First-principles data

1. tetragonal Sr2NiWO6, chlorine-for-oxygen substitution (ClO) (6-fold site), 1/18 substitution: DFT (PBEsol) a 5.529 Å, c-axis length 8.247 Å, mean dopant–neighbour distance over the 2 closest atoms 2.364 Å, volumetric strain based on volume per atom 4.676 %
2. α-Si3N4, oxygen-for-nitrogen substitution (ON) (site 3 of 4), 1/16 substitution: DFT (PBE) a 7.832 Å, c-axis length 5.711 Å, mean dopant–neighbour distance over the 3 closest atoms 1.920 Å, volumetric strain based on volume per atom 1.376 %
3. In3GaSe2S2 (space group #156), aluminum-for-gallium substitution (AlGa), doped at 1 in 4, biaxially strained by -3% in the (0001) plane: PBE+D3(BJ) a 3.770 Å, c-axis length 16.61 Å, mean dopant–neighbour distance over the 4 closest atoms 2.491 Å, volumetric strain based on volume per atom 0.052 %
4. TaNbC2 (space group #123), titanium-for-niobium substitution (TiNb), 1/8 substitution: DFT (r2SCAN) a 3.158 Å, c-axis length 4.466 Å, mean dopant–neighbour distance over the 6 closest atoms 2.204 Å, volumetric strain based on volume per atom -0.528 %
5. KSbS2 (space group C2/c): DFT (PBEsol) a 8.727 Å, b-axis length 9.000 Å, c-axis length 6.859 Å, mass per unit volume 3.260 g/cm3, average nearest-neighbor distance ⟨d_NN⟩ 2.625 Å, conventional-cell β 121.7 deg; vs experiment: a = 8.75, b = 8.98, c = 6.84 Å (on the paper's own axes), density 3.26 g/cm³ (monoclinic, X-ray density)
6. Bi3SbSTe5 (space group #1): PBE+D3(BJ) a 4.295 Å, b-axis length 7.413 Å, c-axis length 10.41 Å, mass per unit volume 7.320 g/cm3, average nearest-neighbor distance ⟨d_NN⟩ 2.963 Å, mean nearest-neighbour (NN) distance of sulfur for a coordination number of 3 2.782 Å
7. HfZrS3Se (space group #156): PBE+D3(BJ) a 3.643 Å, c-axis length 11.63 Å
8. palmierite-type Sr3P2O8, fluorine-for-oxygen substitution (FO) (2-fold site), with 12.5% fluorine: DFT (r2SCAN) a 5.396 Å, c-axis length 20.33 Å, mean dopant–nearest-neighbour distance 2.268 Å, volumetric strain based on volume per atom 3.365 %
9. Ga2NP (space group #156): DFT (PBE) a 3.555 Å, c-axis length 17.63 Å
10. IrCoSi2, (001) slab, thickness ≈ 9 Å: DFT (PBE) a 4.599 Å, b-axis length 4.633 Å, average nearest-neighbor distance ⟨d_NN⟩ 2.358 Å, out-of-plane distance between the outermost atoms 7.560 Å
11. BaSrSi4 (space group #20): DFT (r2SCAN) a 9.356 Å, b-axis length 9.433 Å, c-axis length 6.637 Å, mass per unit volume 3.824 g/cm3, average nearest-neighbor distance ⟨d_NN⟩ 2.709 Å, minimum interatomic distance 2.400 Å
12. cubic perovskite CsCdF3 (space group #221): DFT (PBEsol) a 4.463 Å; vs experiment: a = 4.467 Å (cubic perovskite, 300 K, synchrotron powder x-ray diffraction)
13. Hf5ZrN6 (space group #12), selenium-for-nitrogen substitution (SeN) (next to 5 Hf and 1 Zr), with 16.7% selenium: DFT (PBEsol) a 17.28 Å, b-axis length 3.236 Å, c-axis length 5.751 Å, mean dopant–neighbour distance over the 6 closest atoms 2.575 Å, volumetric strain based on volume per atom 11.04 %
14. Sn2SSe3 (space group P2/m): r²SCAN+D3(BJ) a 6.555 Å, b-axis length 3.788 Å, c-axis length 12.34 Å
15. rhombohedral Bi (space group R-3m): DFT (r2SCAN) a 4.534 Å, c-axis length 12.37 Å, mass per unit volume 9.454 g/cm3, average nearest-neighbor distance ⟨d_NN⟩ 3.073 Å, minimum interatomic distance 3.073 Å; vs experiment: a = 4.56, c = 11.87 Å (single crystal), density 9.8 g/cm³ (native bismuth)
16. Mo2SeTe3 (space group #11): rev-vdW-DF2 a 6.014 Å, b-axis length 3.475 Å, c-axis length 13.92 Å, conventional-cell β 90.81 deg